Calculated properties

At the HSE06+D3 level, Y₂CBrCl in Cm, no. 8 (Cm order) shows a density of 4.388 g/cm³, a mean distance to the nearest neighbour of 2.635 Å, a lattice constant a of 6.434 Å, a lattice constant b of 11.14 Å, a lattice constant c of 9.933 Å and a β of the conventional cell of 103.3 °.
At the DFT (r2SCAN) level, Ta5CuAl4 in P4/mmm shows a density of 11.02 g/cm³, a mean distance to the nearest neighbour of 2.793 Å, a lattice constant a of 2.810 Å, a lattice constant c of 20.54 Å and a mean distance from the Ta site to its 12 nearest neighbours of 2.842 Å.
At the DFT (r2SCAN) level, AuHg₂GaSe₃S in Cm, no. 8 shows a density of 7.472 g/cm³, a mean distance to the nearest neighbour of 2.443 Å, a lattice constant a of 8.664 Å, a lattice constant b of 8.293 Å, a lattice constant c of 7.201 Å and a β of the conventional cell of 126.4 °.
According to DFT (r2SCAN), Mg2ScCd in I4/mmm has a density of 3.926 g/cm³, a mean distance to the nearest neighbour of 3.019 Å, a lattice constant a of 5.004 Å, a lattice constant c of 13.92 Å and a mean distance from the Cd site to its 8 nearest neighbours of 3.001 Å.
At the hybrid DFT (HSE06) level, Cs2KGaF6 in Fm-3m (+3% uniaxial strain along [001]) shows a density of 4.286 g/cm³, a mean distance to the nearest neighbour of 2.243 Å, a shortest distance from Ga to its first shell of neighbours of 1.911 Å, a longest distance from Ga to its first shell of neighbours of 1.933 Å and a mean transverse strain of -0.672 %.
According to DFT-PBEsol, Ca3CePd4 in P4/mmm has a density of 6.696 g/cm³, a mean distance to the nearest neighbour of 2.988 Å, a lattice constant a of 3.484 Å, a lattice constant c of 14.02 Å and a mean distance from the Ce site to its 8 nearest neighbours of 2.963 Å.
According to DFT-PBEsol, Tl₂HCl in P4/mmm, no. 123 has a density of 6.784 g/cm³, a mean distance to the nearest neighbour of 2.983 Å, a lattice constant a of 4.274 Å, a lattice constant c of 5.966 Å and a mean distance from the Tl site to its 6 nearest neighbours of 3.009 Å.
According to DFT-PBEsol, Cu₈InSn₂ in C2/m, no. 12 has a density of 9.132 g/cm³, a mean distance to the nearest neighbour of 2.592 Å, a lattice constant a of 14.56 Å, a lattice constant b of 3.690 Å, a lattice constant c of 6.103 Å and a β of the conventional cell of 107.3 °.
According to DFT-PBEsol, CoNi4 in I4/m has a density of 9.403 g/cm³, a mean distance to the nearest neighbour of 2.439 Å, a lattice constant a of 5.477 Å, a lattice constant c of 3.459 Å and a mean distance from the Co site to its 12 nearest neighbours of 2.446 Å.
At the DFT (r2SCAN) level, Mo₁₀CuNiAl₄ in I-42m, no. 121 shows a density of 8.316 g/cm³, a mean distance to the nearest neighbour of 2.499 Å, a lattice constant a of 6.894 Å, a lattice constant c of 9.998 Å and a mean distance from the Ni site to its 14 nearest neighbours of 2.850 Å.
At the DFT (r2SCAN) level, PbZn₆S₇ in R3m, no. 160 shows a density of 4.609 g/cm³, a mean distance to the nearest neighbour of 2.365 Å, a lattice constant a of 3.844 Å, a lattice constant c of 69.61 Å and a mean distance from the Pb site to its 4 nearest neighbours of 2.811 Å.
At the DFT (r2SCAN) level, Sc₃Ag₂Hg in P4/mmm, no. 123 shows a density of 7.475 g/cm³, a mean distance to the nearest neighbour of 2.970 Å, a lattice constant a of 3.439 Å, a lattice constant c of 10.35 Å and a mean distance from the Ag site to its 8 nearest neighbours of 2.963 Å.
At the DFT (r2SCAN) level, ordered Cs₃OCl₀.₅Br₀.₅ in Cmmm, no. 65 shows a density of 4.214 g/cm³, a mean distance to the nearest neighbour of 3.055 Å, a lattice constant a of 11.13 Å, a lattice constant b of 11.14 Å, a lattice constant c of 6.009 Å and a mean distance from the Cs site to its 2 nearest neighbours of 2.927 Å.
According to DFT (r2SCAN), Ti3TaAl2N2 in P-3m1 (P-3m1 order with 17% unlike pairs) has a density of 6.356 g/cm³, a mean distance to the nearest neighbour of 2.275 Å, a lattice constant a of 2.984 Å and a lattice constant c of 27.55 Å.
According to DFT-PBEsol, Al5N3As2 in R3m has a density of 3.827 g/cm³, a mean distance to the nearest neighbour of 2.108 Å, a lattice constant a of 3.099 Å, a lattice constant c of 51.14 Å and a mean distance from the Al site to its first shell of neighbours of 2.159 Å.
At the DFT-PBEsol level, BiP in Pnma, no. 62 (at 0.5 GPa) shows a density of 8.344 g/cm³, a mean distance to the nearest neighbour of 2.877 Å and a shortest distance from Bi to another atom of 2.877 Å.
At the DFT (r2SCAN) level, BaCuO₆I in P-31c, no. 163 shows a density of 5.258 g/cm³, a mean distance to the nearest neighbour of 1.984 Å, a lattice constant a of 5.182 Å and a lattice constant c of 11.51 Å.
According to hybrid DFT (HSE06), La₂Te₂HF in P-6m2, no. 187 has a density of 6.531 g/cm³, a mean distance to the nearest neighbour of 2.739 Å, a lattice constant a of 4.268 Å, a lattice constant c of 8.912 Å and a mean distance from the Te site to its 12 nearest neighbours of 3.322 Å.
According to DFT (r2SCAN), YbCoIn₂ in Cmcm, no. 63 has a density of 9.342 g/cm³, a mean distance to the nearest neighbour of 2.728 Å, a lattice constant a of 4.194 Å, a lattice constant b of 10.24 Å, a lattice constant c of 7.644 Å and a mean distance from the Co site to its 9 nearest neighbours of 2.788 Å.
According to DFT (r2SCAN), ordered Ta₁.₅Nb₁.₅W₂Mo₂ in Amm2, no. 38 (Amm2 order with 50% unlike pairs) has a density of 13.86 g/cm³, a mean distance to the nearest neighbour of 2.727 Å, a lattice constant a of 3.201 Å, a lattice constant b of 4.590 Å and a lattice constant c of 31.64 Å.
At the DFT-PBEsol level, TaPt3 in Pmmn shows a density of 20.70 g/cm³, a mean distance to the nearest neighbour of 2.765 Å, a lattice constant a of 4.556 Å, a lattice constant b of 5.541 Å, a lattice constant c of 4.871 Å and a mean distance from the Pt site to its 12 nearest neighbours of 2.792 Å. As measured, TaPt3 (Pmmn) has a = 4.56, b = 5.538, c = 4.874 Å (diffraction, on the paper's own axes).
At the DFT-PBEsol level, Bi₂O₂Te in I4/mmm, no. 139 shows a density of 9.648 g/cm³, a mean distance to the nearest neighbour of 2.549 Å, a lattice constant a of 3.968 Å, a lattice constant c of 12.63 Å and a mean distance from the Te site to its 20 nearest neighbours of 3.646 Å. When Bi2O2Te (I4/mmm) is measured, a = 3.98, c = 12.7 Å (tetragonal layered).
According to DFT (r2SCAN), TiGeSi2O8 in P3 has a density of 2.382 g/cm³, a mean distance to the nearest neighbour of 1.640 Å, a lattice constant a of 5.206 Å, a lattice constant c of 9.049 Å and a mean distance from the Ti site to its 4 nearest neighbours of 1.803 Å.
At the hybrid DFT (HSE06) level, Pb3GeO5 in P-43m shows a density of 8.372 g/cm³, a mean distance to the nearest neighbour of 2.126 Å, a lattice constant a of 5.355 Å and a mean distance from the Pb site to its 6 nearest neighbours of 2.602 Å.
At the DFT (r2SCAN) level, In₂GeO in I-42d, no. 122 shows a density of 6.066 g/cm³, a mean distance to the nearest neighbour of 2.348 Å, a lattice constant a of 5.491 Å, a lattice constant c of 11.56 Å and a mean distance from the In site to its 2 nearest neighbours of 2.262 Å.
According to DFT (r2SCAN), Be₂Zn₃Te₅ in R3m, no. 160 has a density of 5.396 g/cm³, a mean distance to the nearest neighbour of 2.537 Å, a lattice constant a of 4.198 Å, a lattice constant c of 51.55 Å and a mean distance from the Te site to its 4 nearest neighbours of 2.574 Å.
At the DFT (r2SCAN) level, GaAl4SbAs4 in Imm2 shows a density of 4.140 g/cm³, a mean distance to the nearest neighbour of 2.477 Å, a lattice constant a of 4.081 Å, a lattice constant b of 20.42 Å, a lattice constant c of 5.767 Å and a mean distance from the Sb site to its 4 nearest neighbours of 2.620 Å.
According to hybrid DFT (HSE06), Mg₃Al₂S₆ in R3, no. 146 has a density of 2.094 g/cm³, a mean distance to the nearest neighbour of 2.294 Å, a lattice constant a of 6.859 Å, a lattice constant c of 18.64 Å and a mean distance from the S site to its first shell of neighbours of 2.370 Å.
At the hybrid DFT (HSE06) level, Li2Ge2S3 in C2/m shows a density of 2.940 g/cm³, a mean distance to the nearest neighbour of 2.350 Å, a lattice constant a of 12.83 Å, a lattice constant b of 3.944 Å, a lattice constant c of 6.344 Å and a β of the conventional cell of 116.1 °.
According to DFT (r2SCAN), CaPdAuGa2 in I-4m2 (at 2.5 GPa) has a density of 8.402 g/cm³, a mean distance to the nearest neighbour of 2.662 Å and a mean distance from the Au site to its 4 nearest neighbours of 2.528 Å.
According to r2SCAN+D3(BJ), C₃H₃ClN₂O₃ in P2₁/m, no. 11 has a density of 1.855 g/cm³, a mean distance to the nearest neighbour of 1.257 Å, a lattice constant a of 6.680 Å, a lattice constant b of 6.083 Å, a lattice constant c of 6.904 Å and a β of the conventional cell of 106.1 °.
At the DFT (r2SCAN) level, Mg₂Ge₃ in Pnnm, no. 58 shows a density of 4.289 g/cm³, a mean distance to the nearest neighbour of 2.697 Å, a lattice constant a of 5.626 Å, a lattice constant b of 7.488 Å, a lattice constant c of 4.899 Å and a mean distance from the Ge site to its first shell of neighbours of 2.738 Å.